formula  space group  system  measured  functional  remark  mean atomic volume [Å³/atom]
VIr5  P4/mmm  -  -  PBEsol  -  13.8
trigonal MgBe7S5Se3  P3m1, No. 156  -  -  r2SCAN0+SOC  -  16.3
tetragonal AuInSb2  P4mm, No. 99  -  -  HSE06  -  24.4
tetragonal W8Pd  I4/mmm, No. 139  -  -  r2SCAN  -  15.9
Mo2Ru3RhSi2  I4mm  -  -  r2SCAN+SOC  -  13.4
Zr5Nb  C2/m  -  -  HISS  -  22.7
monoclinic Cu2HgIn2Se3S2  Cm, No. 8  -  -  LDA  -  23.0
hexagonal VFeSb  P63/mmc, No. 194  -  -  OFR2  doubtful  14.4
Sn3SeTe2  C2/m  -  -  N12  -  29.8
tetragonal IrSn2  I4/mcm, No. 140  -  IrSn2 (Fm-3m): volume 21.22 Å³/atom (diffraction)  HSE06  -  19.6
monoclinic ordered Cd0.25Hg0.25Zn0.5S  Cm, No. 8  P = 6 GPa  -  HSE06  -  21.0
rhombohedral NaZr2BiTe2  R-3m, No. 166  -  -  HISS  -  27.7